First-principles data

Crystal	Space group	Theory	Remark	Result	lab value
cubic TlI	-	HSEsol	-	calculated band gap 2.0 eV	TlI (Cmcm): band gap = 2.79 eV
LuNiC$_2$	Amm2	MS2	-	energy of formation -0.3 eV per atom	-
CsCl-type LaMg	-	DFT-HSE06	-	energy of formation -0.2 eV per atom	formation enthalpy = -24.3 kJ/mol (β-brass type, 292 K)
chalcopyrite ZnSiP$_2$	-	MS2	-	volume 19 Å³ per atom	-
monoclinic Ba$_2$TiO$_4$	-	r²SCAN+rVV10	-	lattice constant a 6.100 Å; lattice constant b 7.652 Å; lattice constant c 11.813 Å; cell angle β 117.50 degrees	-
scheelite-type LiGdF$_4$	-	RPBE	-	elastic constant C33 122 GPa; elastic constant C44 31.2 GPa; elastic constant C66 24.0 GPa	-
cubanite (CuFe2S3)	Pnma	vdW-DF2	in its own antiferromagnetic order	net moment 0.0 μB per atom	-
SmBiW$_2$O$_9$	Pnma	BEEF-vdW	-	lattice constant a 32.907 Å; lattice constant b 5.746 Å; lattice constant c 4.077 Å	a = 32.38, b = 5.664, c = 3.996 Å (293 K, diffraction, on the paper's own axes)
L10 FePt	P4/mmm	vdW-DF2	-	volume 15 Å³ per atom	volume = 13.80 Å³/atom (diffraction)
CaWO$_4$	I4$_1$/a	DFT (LDA)	-	calculated band gap 4.0 eV	-
wolframite-type MnMoO$_4$	-	DFT-PBE	-	energy of formation -1.8 eV per atom	MnMoO4 (C2/m): formation enthalpy = -284.8 kcal/mol, or -2.058 eV/atom (298 K, solution calorimetry)
ordoñezite (ZnSb$_2$O$_6$)	-	AM05	-	lattice constant a 4.704 Å; lattice constant c 9.326 Å	a = 4.664, c = 9.263 Å (diffraction)